Within r2SCAN+rVV10, MgCdGe2As4 in I-4, tetragonal is found to have a volume of 24.6 Å³ per atom.

MgV2O4 in I4_1/a, tetragonal was studied in r2SCAN+U, where its volume equals 10.7 Å³ per atom. In the lab, MgV2O4 (Fd-3m) shows a volume of 10.66 Å³/atom (diffraction).

triclinic IrTe2 in P-1 was studied in r2SCAN+rVV10, where its volume equals 24.3 Å³ per atom. Experimentally, IrTe2 (C2) has a volume of 23.77 Å³/atom (100 K, diffraction).

Within r2SCAN+rVV10, Ag2CdGeTe2Se2 in C2 is found to have a volume of 28.5 Å³ per atom.

BaMo2(PO4)3 in R-3c, rhombohedral was studied in r2SCAN+U, where its volume equals 14.3 Å³ per atom. In the lab, it shows a volume of 13.52 Å³/atom (diffraction).

Within r²SCAN, a configurationally random alloy of Rh0.5Pb0.5O2 in P4_2/mnm, tetragonal is found to have a volume of 12.2 Å³ per atom.

Within r2SCAN+rVV10, SnGeTe3 in P2_1/c, monoclinic is found to have a volume of 33.5 Å³ per atom.

Within r2SCAN+U, bonaccordite (Ni2FeO2(BO3)) is found to have a volume of 9.4 Å³ per atom. In the lab, it shows a volume of 9.38 Å³/atom (diffraction).

Within r²SCAN, MgTi2(PO4)3 in R-3c, rhombohedral is found to have a volume of 12.1 Å³ per atom.

Within r²SCAN, wolframite indium orthotantalate in P2/c, monoclinic is found to have a volume of 12.1 Å³ per atom. Experiment gives it a volume of 11.98 Å³/atom (diffraction).

A configurationally random alloy of GaRhO3 in R-3c, rhombohedral was studied in r²SCAN, where its volume equals 10.2 Å³ per atom.

La5ScZn4 in P4/mmm, tetragonal was studied in r²SCAN, where its volume equals 27.4 Å³ per atom.

A configurationally random alloy of Sc5Ge0.75Sn2.25 in P6_3/mcm, hexagonal was studied in r²SCAN, where its volume equals 22.6 Å³ per atom.

Within r²SCAN, a configurationally random alloy of Zr0.5Sc0.5Au3 in Pmmn, orthorhombic is found to have a volume of 18.1 Å³ per atom.

Within r2SCAN+rVV10, silicon monoselenide in C2, monoclinic is found to have a volume of 26.2 Å³ per atom.

Within r2SCAN+rVV10, CoTiTe4 in P2/m, monoclinic is found to have a volume of 25.4 Å³ per atom.